Calculations on Ta5VRu2 in I4/mmm with r²SCAN+rVV10 yield a cell volume per atom of 16.0 Å3/atom. In the lab, Cs2LiNbS4 (P-1) shows a volume of 30.37 Å³/atom (diffraction). With r²SCAN+rVV10, we obtain for Cs2LiNbS4 in P-1 a cell volume per atom of 30.4 Å3/atom. With r2SCAN, we obtain for Sc3Ga5O12 in P21 a cell volume per atom of 11.2 Å3/atom. With r²SCAN+D4, we obtain for NOClF2 in P21/m a cell volume per atom of 16.1 Å3/atom. With r2SCAN, we obtain for CaYAgS3 in P-3m1 a cell volume per atom of 23.6 Å3/atom. Experimentally, PdAsS (P213) has a volume of 17.56 Å³/atom (diffraction). Calculations on PdAsS in Pca21 with PBEsol yield a cell volume per atom of 17.3 Å3/atom. Calculations on SrPtH4 in Immm with r2SCAN yield a cell volume per atom of 12.3 Å3/atom. With r2SCAN, we obtain for V6OsPd in Pm-3 a cell volume per atom of 13.5 Å3/atom. Calculations on Na3F2 in P-3m1 with PBE yield a cell volume per atom of 17.1 Å3/atom. Calculations on SrCd2As2 in P-3m1 with r²SCAN+rVV10 yield a cell volume per atom of 25.4 Å3/atom. Measurements on NaYO2 (C2/c) find a volume of 13.62 Å³/atom (diffraction). Calculations on NaYO2 (sodium yttrium oxide) in P63/mmc with HSE06 yield a cell volume per atom of 14.0 Å3/atom. With r2SCAN, we obtain for Y5Os4Si14 in P21/c a cell volume per atom of 17.6 Å3/atom. Calculations on PtTeSe in P3m1 with rev-vdW-DF2 yield a cell volume per atom of 22.6 Å3/atom. Calculations on ReBe2 in Fd-3m with PBEsol yield a cell volume per atom of 9.7 Å3/atom. Calculations on Li8BaAu in Amm2 with r²SCAN+rVV10 yield a cell volume per atom of 24.0 Å3/atom. Calculations on Tl2Sb in P-62m (no spin) with r2SCAN yield a cell volume per atom of 31.9 Å3/atom. With r2SCAN, we obtain for YB2C2 in Pbcn a cell volume per atom of 11.1 Å3/atom. Calculations on CuZnP in F-43m with r2SCAN yield a cell volume per atom of 14.9 Å3/atom. With r2SCAN, we obtain for LiLaSnSi in Cmcm a cell volume per atom of 22.3 Å3/atom. With PBE, we obtain for SrBi3 in Pm-3n a cell volume per atom of 33.7 Å3/atom. With r²SCAN+D4, we obtain for Cu3GaBr2Cl4 in P31m a cell volume per atom of 24.1 Å3/atom. With r2SCAN, we obtain for CsNb3S6 in P-62m a cell volume per atom of 26.3 Å3/atom. Experiment gives Sr(SCN)2 (C2/c) a volume of 19.12 Å³/atom (diffraction). Calculations on Sr(SCN)2 (strontium thiocyanate) in C2/m with r²SCAN+rVV10 yield a cell volume per atom of 19.4 Å3/atom. With r2SCAN, we obtain for LiPbBiF8 in I-4 a cell volume per atom of 13.6 Å3/atom. With r2SCAN, we obtain for Lu3Y2In3 in Cmcm a cell volume per atom of 27.8 Å3/atom. Calculations on Ra2LaTaO6 in R-3 with HSE06 yield a cell volume per atom of 16.6 Å3/atom. As measured, Ag2Mo2O7 (P-1) has a volume of 13.36 Å³/atom (diffraction). With r2SCAN, we obtain for monoclinic disilver dimolybdate a cell volume per atom of 13.5 Å3/atom. Calculations on TlSbCl6 in R-3 with r²SCAN+rVV10 yield a cell volume per atom of 26.6 Å3/atom. Calculations on TiH2Se4 in P21 with r²SCAN+D4 yield a cell volume per atom of 20.7 Å3/atom. Calculations on K3TlAl4Te8 in Cc with r2SCAN yield a cell volume per atom of 35.8 Å3/atom. Calculations on Mg4ScPS4 in P4/nmm with HSE06 yield a cell volume per atom of 17.8 Å3/atom. With r²SCAN+rVV10, we obtain for PtMoTe in P4/nmm a cell volume per atom of 19.5 Å3/atom.